{"formula": "Ba4CoAu", "sg": "C2/m", "xc": "MACE-MPA-0 (machine-learned potential)", "Voigt–Reuss–Hill shear modulus [GPa]": 5.67, "Young's modulus E in the Hill approximation [GPa]": 14.65, "polycrystalline Poisson's ratio ν (Hill average)": 0.291, "vL (polycrystal) [km s⁻¹]": 2.020, "isotropic aggregate VS [km s⁻¹]": 1.096, "Debye temperature from elastic constants [K]": 100.8}
{"formula": "C10H4Br4N2", "sg": "Cc", "case": "at 4 GPa", "xc": "HSE06+D3(BJ)", "remark": "doubtful", "hole conductivity effective mass (directional harmonic mean) [m₀]": 2.909}
{"formula": "SrAg2Al2", "sg": "P4/nmm", "xc": "PET-MAD-S 1.6 (machine-learned potential)", "remark": "without LO-TO splitting", "highest-frequency Γ mode without LO–TO splitting [1/cm]": 251}
{"formula": "Pb2CoTeO6", "sg": "R-3", "case": "+2.4% uniaxial strain along [0001]", "xc": "r²SCAN", "total magnetic moment per atom [μB/atom]": 0.30}
{"formula": "In5AuAlN7", "sg": "R3m", "xc": "r²SCAN", "density [g/cm^3]": 8.834, "nearest-neighbor distance averaged over all atoms [Å]": 2.273, "lattice parameter a [Å]": 3.229, "c-axis length [Å]": 55.95, "mean Au-site bond distance (CN = 6) [Å]": 2.328}
{"formula": "tetragonal CHN", "case": "at 1 GPa", "xc": "rev-vdW-DF2", "remark": "doubtful", "electron effective mass [m₀]": 1.68}
{"formula": "RbCO", "sg": "I4/mmm", "xc": "mTASK", "remark": "doubtful", "hole conductivity effective mass (directional harmonic mean) [m₀]": 3.682}
{"formula": "Cd2SnZnO4", "sg": "P2/m", "case": "at 16 GPa", "xc": "r²SCAN", "atomic volume [Å³/atom]": 12.0}
{"formula": "YWO4", "sg": "Cmmm", "case": "-1.5% biaxial strain in the (010) plane", "xc": "PBEsol", "electronic density of states near the Fermi level (within about 0.2 eV) [states/eV per atom]": 0.486, "half-trace of the in-plane stress tensor (compression negative) [GPa]": -8.056}
{"formula": "Sr8AuN4", "sg": "R-3m", "xc": "SCAN+rVV10", "electronic density of states near the Fermi level (within about 0.4 eV) [states/eV per atom]": 0.243}
{"formula": "C2H7ClN4O5", "sg": "P2_1/c", "case": "at 2 GPa", "xc": "r2SCAN+D3(BJ)", "lattice parameter a [Å]": 7.897, "length of lattice vector b [Å]": 9.125, "c-axis length [Å]": 9.355, "density [g/cm^3]": 2.078, "nearest-neighbor distance averaged over all atoms [Å]": 1.166, "d_min(H–first shell) [Å]": 1.008}
{"formula": "C18H14O2S2", "sg": "P-1", "case": "at 1 GPa", "observed": "C18H14O2S2 (P-1) at ambient pressure: volume 10.94 Å³/atom (293 K, diffraction)", "xc": "PET-MAD-S 1.6+D3(BJ) (machine-learned potential)", "atomic volume [Å³/atom]": 9.5}
{"formula": "TaNbRu2Co2", "sg": "Imm2", "xc": "PET-OMat-S (machine-learned potential)", "minimum optical phonon frequency ω_min at the Γ point (imaginary modes negative) [1/cm]": -77.70}
{"formula": "C2H5N3O3", "sg": "Cc", "case": "at 3 GPa", "observed": "C2H5N3O3 (Cc): a = 9.397, b = 3.673, c = 12.751 Å (single crystal, 77 K, single-crystal X-ray diffraction, on the paper's own axes)", "xc": "r2SCAN+D3(BJ)", "lattice parameter a [Å]": 9.280, "length of lattice vector b [Å]": 3.315, "c-axis length [Å]": 12.39, "density [g/cm^3]": 2.088, "nearest-neighbor distance averaged over all atoms [Å]": 1.088, "d_min(O–first shell) [Å]": 1.025}
{"formula": "Sc2Hf5ZrN8", "sg": "I4/mmm", "case": "-1% biaxial strain in the (110) plane", "xc": "MACE-MPA-0 (machine-learned potential)", "total energy per atom referenced to zero strain [meV per atom]": 4.222, "half-trace of the in-plane stress tensor (compression negative) [GPa]": -5.978}
{"formula": "Hf3C2Sb", "sg": "P6_3/mmc", "xc": "BEEF-vdW", "electronic density of states near the Fermi level (within about 0.4 eV) [states/eV per atom]": 0.342}